Computed values

NbSi2Ti (Pmmm), -1.5% uniaxial strain along [010] | PBE | density of states within about 0.2 eV of the Fermi level: 0.579 states/eV per atom | mean Fermi velocity: 4.629 10⁵ m/s | energy relative to the unstrained cell: 1.761 meV/atom | uniaxial stress, positive in tension: -2.317 GPa
MnTaZn (Ama2) | PBEsol | volume: 13 Å³/atom
AgF6FeK2 (Fm-3m) | LDA+U (remark: not the ground state; doubtful) | hole mass (harmonic mean over directions): 1.431 m_e
ordered Hf0.5Ti0.5Ge (Pmma) | optB88-vdW | volume: 17 Å³/atom
ordered Ga0.875Al0.125P0.375As0.625 (Cm), +1.5% uniaxial strain along [001] | PBE | energy relative to the unstrained cell: 1.656 meV/atom | uniaxial stress, positive in tension: 1.669 GPa
rutile zinc fluoride, -0.8% uniaxial strain along [100] | MACE-MPA-0+D3(BJ) (machine-learned potential) | volume: 12 Å³/atom; vs expt.: unstrained ZnF2 (P42/mnm): volume = 11.56 Å³/atom (293 K, diffraction)
normal spinel magnesium orthotitanate (Fd-3m), at 2.5 GPa | PET-OMAD-S (machine-learned potential) | volume: 10 Å³/atom
InS4SnTa2 (P-6m2), -0.75% uniaxial strain along [0001] | LDA | density of states within about 0.4 eV of the Fermi level: 0.335 states/eV per atom
FePd (P63/mmc), -2% biaxial strain in the (0001) plane | PBEsol | density of states within about 0.2 eV of the Fermi level: 0.713 states/eV per atom | mean Fermi velocity: 4.211 10⁵ m/s | spin polarisation near the Fermi level: -58.98 % | largest spin moment on one atom: 2.812 μB | mean in-plane stress, positive in tension: -8.267 GPa; vs expt.: unstrained FePd (CuAuI type, P4/mmm): ordered moment = 2.85 μB (for Fe)
Ag3Co2Cu (P2/m), at 1.5 GPa | PBEsol | net magnetic moment: 0.6 μB/atom
Pd2InAs (Pmn21) | PET-OMat-S (machine-learned potential) | lowest optical phonon at the zone centre (negative if imaginary): 74.72 cm⁻¹
NbTi3O8 (Pmm2), -2.4% biaxial strain in the (010) plane | PBE | energy relative to the unstrained cell: 12.49 meV/atom | mean in-plane stress, positive in tension: -4.543 GPa
ZrTiN2 (P4/mmm) | optB88-vdW | density of states within about 0.2 eV of the Fermi level: 0.446 states/eV per atom
AsGe2V, free-standing 2D crystal | PBE | lattice constant a: 3.720 Å | mean distance to the nearest neighbour: 2.507 Å | height between the outermost atoms: 4.096 Å | shortest distance from As to its first shell of neighbours: 2.451 Å | longest distance from As to its first shell of neighbours: 2.698 Å
Ba4ClFP2 (C2/m), +0.5% biaxial strain in the (010) plane | PBEsol | computed smallest direct gap: 0.979 eV
PtCo2Si6 (Immm) | PW91 | volume: 14 Å³/atom